Experiment gives InBa2SbSe5 (Cmc21) a = 4.305, b = 18.968, c = 13.034 Å (153 K, diffraction, on the paper's own axes). At the r²SCAN level, InBa₂SbSe₅ (Cmc2₁) shows a lattice constant a of 4.322 Å, a lattice constant b of 19.209 Å and a lattice constant c of 13.271 Å. In the lab, K2CaC2O6 (R-3m) shows a = 5.38, c = 18.12 Å (X-ray diffraction). At the PBE level, buetschliite (K₂CaC₂O₆) shows a lattice constant a of 5.433 Å and a lattice constant c of 18.624 Å. Experiment gives Sn2Mn (I4/mcm) a = 6.66, c = 5.44 Å (CuAl2 type, X-ray diffraction). At the HSEsol level, Sn₂Mn (I4/mcm) shows a lattice constant a of 6.864 Å and a lattice constant c of 5.470 Å. Measurements on InSe (R3m) find a = 4.015 Å (rhombohedral). According to RPBE, gamma-InSe (remark: it relaxed far from the starting structure) has a lattice constant a of 4.150 Å and a lattice constant c of 31.398 Å. When NiLiPO4 (Pnma) is measured, a = 10.03, b = 5.847, c = 4.677 Å (olivine, orthorhombic, single crystal, 300 K, Pnma setting, neutron diffraction, on the paper's own axes). At the HSE06 level, olivine-type NiLiPO₄ shows a lattice constant a of 10.054 Å, a lattice constant b of 5.862 Å and a lattice constant c of 4.676 Å. At the r2SCAN+rVV10 level, Rb2CO3 (P21/c) shows a lattice constant a of 5.832 Å, a lattice constant b of 10.072 Å, a lattice constant c of 7.132 Å and a cell angle β of 99.56 degrees. Experimentally, P4S3 (Pnma) has a = 10.456, b = 9.548, c = 13.625 Å (diffraction, on the paper's own axes). According to HSE06, alpha-P₄S₃ has a lattice constant a of 11.234 Å, a lattice constant b of 9.865 Å and a lattice constant c of 15.893 Å. Measurements on LaTe (Fm-3m) find a = 6.41 Å (rock-salt). At the HSE06 level, B1 LaTe shows a lattice constant a of 6.456 Å. Measurements on MoI2 (Cmce) find a = 15.803, b = 12.562, c = 12.562 Å (diffraction, on the paper's own axes). According to BEEF-vdW, MoI2 (Cmce) has a lattice constant a of 16.916 Å, a lattice constant b of 12.888 Å and a lattice constant c of 12.885 Å. Experimentally, Y2C (R-3m) has a = 3.616, c = 17.965 Å. According to HSE06+D3, Y₂C electride (R3̄m) has a lattice constant a of 3.565 Å and a lattice constant c of 17.991 Å. Experimentally, CuGeO3 (Pmma) has a = 8.475, b = 2.943, c = 4.802 Å (on the paper's own axes). According to r2SCAN+D4, orthorhombic CuGeO₃ has a lattice constant a of 8.315 Å, a lattice constant b of 2.946 Å and a lattice constant c of 4.819 Å. As measured, K2CdC4N4 (Fd-3m) has a = 12.87 Å (H1_1 (spinel type), diffraction). According to BLYP, spinel-type K₂CdC₄N₄ has a lattice constant a of 13.211 Å. Experimentally, GdRu2 (P63/mmc) has a = 5.276, c = 8.904 Å (MgZn2 type (C14)). According to PBE, GdRu2 (P63/mmc) has a lattice constant a of 5.280 Å and a lattice constant c of 8.984 Å. As measured, MoNa2O4 (Fd-3m) has a = 9.12 Å (spinel). According to revPBE, MoNa₂O₄ (Fd3̄m) has a lattice constant a of 9.370 Å. In experiments on TbMnO3 (Pnma), a = 5.838 Å (295 K, neutron diffraction, on the paper's own axes). At the rev-vdW-DF2 level, TbMnO3 (Pnma) shows a lattice constant a of 5.864 Å, a lattice constant b of 7.349 Å and a lattice constant c of 5.246 Å. As measured, KYTe2O6 (Pnma) has a = 13.563, b = 5.991, c = 8.56 Å (298 K, diffraction, on the paper's own axes). At the revPBE+D3 level, KYTe₂O₆ (Pnma) shows a lattice constant a of 13.461 Å, a lattice constant b of 6.073 Å and a lattice constant c of 8.479 Å. Measurements on VB2 (P6/mmm) find a = 2.998, c = 3.056 Å (295 K, diffraction). According to vdW-DF-cx, AlB2-type VB₂ has a lattice constant a of 2.991 Å and a lattice constant c of 3.004 Å. As measured, SrFe2As2 (I4/mmm) has a = 3.929, c = 12.317 Å. At the vdW-DF2 level, SrFe2As2 (I4/mmm) shows a lattice constant a of 4.055 Å and a lattice constant c of 12.746 Å. Experiment gives Co2B (I4/mcm) a = 5.01, c = 4.21 Å (CuAl2 type (C16)). At the r2SCAN+D3 level, Co₂B (I4/mcm) shows a lattice constant a of 4.903 Å and a lattice constant c of 4.239 Å. As measured, MgTe (P63mc) has a = 4.54, c = 7.395 Å. According to HSEsol, wurtzite MgTe has a lattice constant a of 4.555 Å and a lattice constant c of 7.372 Å. Experiment gives TmTe (Fm-3m) a = 6.36 Å. At the LDA level, rock-salt TmTe (Fm3̄m) (4f states included as valence states) shows a lattice constant a of 6.067 Å. Measurements on Cr2HgS4 (Fd-3m) find a = 10.256 Å (normal cubic spinel, 300 K, powder XRD). According to SCAN, spinel Cr₂HgS₄ has a lattice constant a of 10.269 Å. As measured, Pt3Nb (P21/m) has b = 5.537 Å (on the paper's own axes). According to rev-vdW-DF2, Pt₃Nb (P2₁/m) has a lattice constant a of 4.906 Å, a lattice constant b of 5.577 Å, a lattice constant c of 9.350 Å and a cell angle β of 100.69 degrees. In experiments on YbAs (Fm-3m), a = 5.698 Å (diffraction). At the HSE06 level, YbAs (Fm-3m) shows a lattice constant a of 5.794 Å. Measurements on CrC6O6 (Pnma) find a = 11.769, b = 11.092, c = 6.332 Å (diffraction, on the paper's own axes). At the r2SCAN+rVV10 level, CrC₆O₆ (Pnma) shows a lattice constant a of 11.274 Å, a lattice constant b of 10.760 Å and a lattice constant c of 6.097 Å. In experiments on Sb2Se3 (Pnma), a = 11.68, b = 3.98, c = 11.58 Å (diffraction, on the paper's own axes). According to SCAN, orthorhombic Sb₂Se₃ (Pnma) has a lattice constant a of 12.359 Å, a lattice constant b of 3.996 Å and a lattice constant c of 11.509 Å. Experimentally, CeRu4Sb12 (Im-3) has a = 9.266 Å (X-ray diffraction). At the BLYP level, CeRu4Sb12 (Im-3) shows a lattice constant a of 9.581 Å. Experiment gives Hg3AsS4Br (P63mc) a = 7.43, c = 9.364 Å (hexagonal). At the rVV10 level, Hg₃AsS₄Br (P6₃mc) shows a lattice constant a of 7.643 Å and a lattice constant c of 9.263 Å. As measured, KF (Fm-3m) has a = 5.35 Å (single crystal). At the SCAN level, KF (Fm3̄m) shows a lattice constant a of 5.285 Å. Experimentally, NbO2 (I41/a) has a = 13.7, c = 5.987 Å (low-temperature tetragonal, 298 K). At the AM05 level, alpha-NbO₂ (I4₁/a) shows a lattice constant a of 13.651 Å and a lattice constant c of 5.987 Å. Experiment gives Ag2GeS3 (Cmc21) a = 11.791, b = 7.079, c = 6.344 Å (diffraction, on the paper's own axes). According to r2SCAN+D3, Ag2GeS3 (Cmc21) has a lattice constant a of 11.685 Å, a lattice constant b of 7.013 Å and a lattice constant c of 6.417 Å. When Cu12Sb4S13 (I-43m) is measured, a = 10.391 Å (tetrahedrite). At the BLYP level, tetrahedrite Cu₁₂Sb₄S₁₃ shows a lattice constant a of 10.679 Å.